First-principles data

[DFT (PBEsol)] Nb3WMo3 in R3m, +2% biaxial strain in the (0001) plane: V/N = 17 Å^3/atom
[PET-MAD-S 1.6 (machine-learned potential)] ordered LiCl0.5Br0.5 in P3m1, +1% biaxial strain in the (0001) plane: V/N = 23 Å^3/atom
[DFT (PBEsol)] In2TeS in Fmmm, -0.8% uniaxial strain along [001]: V/N = 28 Å^3/atom
[DFT (PBE)] InSb in Pmmn: V/N = 28 Å^3/atom [measured: InSb (F-43m): volume = 34.12 Å³/atom (diffraction)]
[MACE-MPA-0+D3(BJ) (machine-learned potential)] Sn4S5Se3 in P3m1, +1.6% biaxial strain in the (0001) plane: V/N = 24 Å^3/atom
[DFT-LDA] NiCoPt2Si4 in Pm, at 12 GPa: V/N = 12 Å^3/atom
[DFT (PBEsol)] Mg3Sr in P6_3/mmc: V/N = 29 Å^3/atom
[PET-MAD-S 1.6 (machine-learned potential)] Ta3Nb2C5 in R-3m: V/N = 11 Å^3/atom
[PET-OMat-S (machine-learned potential)] ordered NbWAs1.5P2.5 in Cm, -2% uniaxial strain along [010]: V/N = 16 Å^3/atom
[PET-MAD-S 1.6 (machine-learned potential)] ordered Si0.875Ge0.125 in P-43m: V/N = 20 Å^3/atom
[r²SCAN+rVV10] ordered Ta0.2Nb0.8N in R-3m, at 16 GPa: V/N = 10 Å^3/atom
[r²SCAN+D3(BJ)-ATM] ordered ZnSe0.5S0.5 in P3m1, -2% uniaxial strain along [11-20]: V/N = 21 Å^3/atom
[r2SCAN meta-GGA] GaPt2 in P-62m: V/N = 15 Å^3/atom [measured: GaPt2 (Pmma): volume = 14.74 Å³/atom (diffraction)]
[DFT (PBEsol)] ZrN in P6_3/mmc, -1.5% biaxial strain in the (11-20) plane: V/N = 12 Å^3/atom [measured: unstrained ZrN (Fm-3m): volume = 11.99 Å³/atom (diffraction)]
[r2SCAN meta-GGA] ordered Cd0.25Hg0.5Zn0.25Te in Pmm2, +1.2% uniaxial strain along [001]: V/N = 34 Å^3/atom
[r²SCAN+D3(BJ)] B4N3As in P-6m2: V/N = 11 Å^3/atom
[PET-OMat-S (machine-learned potential)] Fe2LaPbO6 in R32: V/N = 12 Å^3/atom
[PET-OMat-S (machine-learned potential)] ScTaO4 in Pnc2: V/N = 12 Å^3/atom
[r²SCAN+D3(BJ)-ATM] WSiGe in P3_212, -0.75% uniaxial strain along [0001]: V/N = 14 Å^3/atom
[rVV10] MoW2NbSe8 in P-6m2: V/N = 22 Å^3/atom
[PET-OMat-S (machine-learned potential)] HfFe2BaO6 in R32 (remark: not the ground state): V/N = 12 Å^3/atom
[DFT (PBE)] BiCrSrBaSe6 in F-43m: V/N = 29 Å^3/atom
[SevenNet-l3i5+D3(BJ) (machine-learned potential)] cubic CdKF3 in Pm-3m, at 3 GPa: V/N = 17 Å^3/atom [measured: CdKF3 (Pnma) at ambient pressure: volume = 16.13 Å³/atom (diffraction)]
[DFT (PBEsol)] Y3Sc2AlN6 in Cm, +0.8% biaxial strain in the (100) plane: V/N = 13 Å^3/atom